Simulation summary

[DFT-PBEsol] NaHg2 intermetallic [P6/mmm]: formation enthalpy = -0.27 eV/atom; vs observed: formation enthalpy -75 kJ/mol (at room temperature)
[DFT-r2SCAN] BrClSr [P4/nmm]: theoretical band gap E_g = 5.18 eV
[DFT-r2SCAN] AlN [Fm-3m]: formation enthalpy = -1.46 eV/atom; vs observed: AlN (hexagonal, P63mc): formation enthalpy -1.651 eV/atom
[DFT-r2SCAN] cubic Ca2Si: theoretical smallest valence-to-conduction band separation at the same k-point = 0.78 eV; vs observed: Ca2Si (Pnma): band gap 0.9 eV (298 K, from conductivity slope or optical absorption edge, not stated which)
[mBJ] F3NbO [Fmmm]: mBJ-calculated energy gap E_g = 4.08 eV
[DFT-PBEsol] TiMo intermetallic [Fd-3m]: theoretical band gap E_g = 0.00 eV
[r2SCAN+D4] HgF·H2O [Cmmm]: magnetic moment = 0.00 μB per atom
[DFT-PBEsol] SrGa3Ge [I4mm]: magnetic moment = 0.00 μB per atom
[DFT-r2SCAN] ZnHfF6 [R-3]: V/N = 14.5 Å^3/atom
[DFT-HSE06] CsPtAg [P-6m2]: theoretical band gap E_g = 0.62 eV
[r2SCAN+D4] BiCdIO2 [P2_1/m]: V/N = 22.2 Å^3/atom
[r2SCAN+rVV10] In7Ta4F24 [P-1], no spin: density ρ = 5.55 g/cm3, E_coh per atom = 4.92 eV/atom, D(E_F) = 0.047 per eV per atom
[HSE06+D3] AlSSi [R-3m]: magnetic moment = 0.00 μB per atom
[DFT-PBEsol] zirconium tin telluride ZrSnTe [P4/nmm]: resistivity of a square wire of width 8 nm at 300 K = 64.4 micro-ohm cm
[r2SCAN+rVV10] barium strontium titanium oxide Ba15SrTi16O48 [Cm]: magnetic moment = 0.00 μB per atom
[DFT-r2SCAN] rubidium thallium tungsten oxide RbTlWO4 [C2]: theoretical band gap E_g = 4.61 eV
[r2SCAN+D4] L-FOSb: magnetic moment = 0.00 μB per atom
[r2SCAN+rVV10] K2Sr2Pt [R-3m]: magnetic moment = 0.00 μB per atom
[DFT-r2SCAN] Cu3PS4 [Pmn21]: density ρ = 4.24 g/cm3, signed distance to the hull of all other phases (positive above) = -64 meV per atom, E_coh per atom = 3.73 eV/atom
[DFT-r2SCAN] lanthanum gallium selenide LaGaSe2 [R-3m] (remark: without LO-TO splitting): highest-frequency Γ mode without LO–TO splitting = 157 cm-1
[r2SCAN+D4] AgCO2 [P2_1/c]: density ρ = 5.34 g/cm3, signed distance to the hull of all other phases (positive above) = 177 meV per atom
[r2SCAN+rVV10] potassium sodium beryllium iodide KNa7Be4I16 [P-1]: V/N = 35.6 Å^3/atom
[DFT-r2SCAN] Y2Cu2Cd intermetallic [P4/mbm]: total solar absorptance of a smooth, flat surface = 39 %, localised surface plasmon Q factor (−ε_1/ε_2) for 633 nm light = 0.57, 633 nm reflectivity = 59 %, visible light transmittance of a 10 nm thick film = 42 %
[r2SCAN+rVV10] Br4Cl4ThTi [C2]: V/N = 30.9 Å^3/atom
[DFT-PBEsol] TiRuRhIn intermetallic [F-43m]: V/N = 15.1 Å^3/atom
[DFT-r2SCAN] WSeBr4 [Cc]: formation enthalpy = -0.55 eV/atom
[r2SCAN, from the optical spectrum] titanium tantalum sulfide TiTaS4 [P2/m], wavelength: 633, thickness: 10: ħω_p (Drude) = 3.43 eV
[DFT-r2SCAN] Na2Sr(CO3)2 [R3]: density ρ = 3.02 g/cm3, signed distance to the hull of all other phases (positive above) = 52 meV per atom, E_coh per atom = 5.39 eV/atom
[DFT-HSE06] elpasolite Cl6Cs2LaLi: theoretical band gap E_g = 6.32 eV
[r2SCAN, of the electrons alone, at long wavelengths] lithium calcium yttrium nitride LiCaYN2 [P3m1]: refractive index anisotropy (Δn) = 0.094, optical refractive index = 2.382
[DFT-PBEsol] ScOsIr6 intermetallic [Fm-3m], wavelength: 633, thickness: 10: b* component in CIE L*a*b* color space = 4, C* (CIE L*C*h) = 4, total solar absorptance of a smooth, flat surface = 27 %, luminous transmittance in daylight (10 nm film) = 13 %, hyperbolic bandwidth = 0.00 eV, reflectance contrast between polarisations at 633 nm = 0 points
[DFT-r2SCAN] yttrium scandium zirconium antimonide Y2ScZrSb2 [P-4m2]: density ρ = 6.02 g/cm3, signed distance to the hull of all other phases (positive above) = 7 meV per atom, E_coh per atom = 4.82 eV/atom, D(E_F) = 0.57 per eV per atom